Q: What does evGW0@r²SCAN give for CsLiWO4 (lithium cesium tungstate) (I-4, tetragonal)?
A: The calculated energy band gap is 7.45 eV.

Q: What does HSE12 give for Zr2AuAl3 (R-3m)?
A: The calculated energy band gap is 0.00 eV.

Q: What does r2SCAN give for InNbO4 (indium orthoniobate) (P-1, triclinic)?
A: The calculated energy band gap is 3.04 eV.

Q: What does N12-SX give for In2TiF6 (P-3m1)?
A: The calculated energy band gap is 3.92 eV.

Task: estimate the HSEsol result for SrCaPb2Te4 (Imma, orthorhombic) (ordered Imma structure with 46% unlike-atom pairs).
Answer: calculated energy band gap 2.36 eV

Task: estimate the HSE06 result for K3BrI2 (Imm2, orthorhombic).
Answer: calculated energy band gap 4.90 eV

Q: What does EV93 give for Ir2BC (P-6m2)?
A: The calculated energy band gap is 0.00 eV.

Q: What does HSE06 give for Zr3Mo3Ge2Si (P-62m, hexagonal) (in the Zr3Ru3Ge2Si lattice)?
A: The calculated energy band gap is 0.00 eV.

Q: What does LDA give for cubic CsPbBr3 (Pm-3m)?
A: The calculated energy band gap is 1.31 eV.

In the lab, MgTa2O6 (P42/mnm) shows a band gap of 4.28 eV (absorption edge in optical transmission).
Task: estimate the DSH result for MgTa2O6 (magnesium ditantalate) (P42/mnm, tetragonal).
Answer: calculated energy band gap 5.34 eV

Task: estimate the HSE06 result for La2AlInO6 (R-3, rhombohedral).
Answer: calculated energy band gap 5.93 eV

Q: What does SCAN+rVV10 give for H4NI phase III?
A: The calculated energy band gap is 4.16 eV.

As measured, unstrained TeO3 (VF3-type rhombohedral (phase I, beta-TeO3), R-3c) has a band gap of 3.25 eV (powder).
Task: estimate the HSE06 result for TeO3 (R-3c) (-0.8% uniaxial strain along [0001]).
Answer: calculated energy band gap 3.06 eV

Task: estimate the HSE06 result for TaSbRh6 (P4/mmm).
Answer: calculated energy band gap 0.00 eV

Q: What does vdW-DF-cx give for Mg2Y3In (P-3m1)?
A: The calculated energy band gap is 0.00 eV.

Task: estimate the DD-r²SCANH result for Hg2TlAlCl4 (Cm, monoclinic).
Answer: calculated energy band gap 2.38 eV